Calculated properties

[r²SCAN] Y2TeS in R3m: incompressibility = 79 GPa
[r²SCAN+rVV10] As4Se4 (tetraarsenic tetraselenide) in P2_1/c, (10-4) surface plane: γ_surf = 0.2 J m-2
[derived from DFT (r²SCAN)] corundum-type indium sulfide: E_g (r2SCAN starting point of G0W0) = 1.07 eV
[r²SCAN] HfMoN2 in P4/mmm, (110) surface: WF = 2.9 eV
[r²SCAN+U] CrTi2O5 in P-1: energy gain of the most stable altermagnetic configuration over the lowest non-altermagnetic one = -55.2 meV per magnetic atom
[r²SCAN] tetragonal lithium manganese(III) oxide in I4_1/amd: largest site-resolved magnetic moment = 3.20 μB, saturation magnetization = 0.00 T, energy of the lowest non-ferromagnetic order relative to the ferromagnetic state = -84 meV per magnetic atom [measured: LiMnO2 (Pmmn): ordered moment = 3.69 μB (for Mn, 11 K, neutron powder diffraction)]
[r²SCAN] antifluorite lithium sulfide in Fm-3m: elastic shear modulus = 35 GPa, Young's modulus E = 83 GPa
[r²SCAN] Ra3CrS5 in P6_3/mcm: density = 6.11 g/cm³, energy above the convex hull of competing phases = 76 meV per atom, E_coh = 4.26 eV per atom, density of states at the Fermi energy = 0.07 per eV per atom
[r²SCAN+rVV10] Ag2HgGeSe3S in Pmn21: net spin moment = 0.0 μB/atom
[r²SCAN] BaSe3 (barium triselenide) in P-42_1m: atomic volume = 29 Å³ per atom [measured: volume = 28.15 Å³/atom (diffraction)]
[r²SCAN+DMFT at 600 K, paramagnetic] BaCo2(AsO4)2 (BCAO) in R-3, double counting: following, kelvin: 600: largest screened local moment along one axis from paramagnetic DMFT = 2.86 μB, largest instantaneous local magnetic moment along one axis from DMFT = 2.89 μB
[r²SCAN+U+rVV10] MgMn2I6 in P-31m: formation enthalpy = -1.0 eV per atom
[r²SCAN+rVV10] Al2SeS2 in Cc: density = 2.93 g/cm³, energy above the convex hull of competing phases = 18 meV per atom, E_coh = 4.42 eV per atom
[HSE] LaMg3(CN2)2F5 in Cm: net spin moment = 0.0 μB/atom
[r²SCAN] Nb2VSnH in Ama2: incompressibility = 155 GPa
[r²SCAN] Ca3PCl3 perovskite: elastic shear modulus = 30 GPa, Young's modulus E = 73 GPa
[r²SCAN+rVV10] zinc-blende InP in F-43m: calculated direct band gap = 1.06 eV [measured: band gap = 1.35 eV (cubic (-43m))]
[r²SCAN] Ca2NF (calcium nitride fluoride) in R-3m: atomic volume = 15 Å³ per atom
[r²SCAN+DMFT at 600 K with no U on the anions] ZnNi9O10 in P-1, double counting: following, bands: r2scan, kelvin: 600: proportion of states on the magnetic ions at the poorer edge of the DMFT band gap, defined as 0 if the gap is absent or set by a broad band = 0.00 %
[r²SCAN] Rh4SiAs3 in Pm, (10-1) surface plane: γ_surf = 1.2 J m-2
[r²SCAN] Sc2Ni2Si3 in Cmcm: density = 4.72 g/cm³, energy above the convex hull of competing phases = 15 meV per atom, E_coh = 5.31 eV per atom, density of states at the Fermi energy = 0.43 per eV per atom
[r²SCAN+U] Sr2CoSi2O7 in C2/c: net spin moment = 0.0 μB/atom [measured: Sr2CoSi2O7 (P-421m): saturation moment per atom = 0.2917 μB (single crystal, in a saturating field, 2 K, high-field magnetization up to 32 T)]
[r²SCAN] SrCaSi in Pnma: formation enthalpy = -0.5 eV per atom
[r²SCAN] Fe3Co4Ga in P4/mmm: net spin moment = 1.9 μB/atom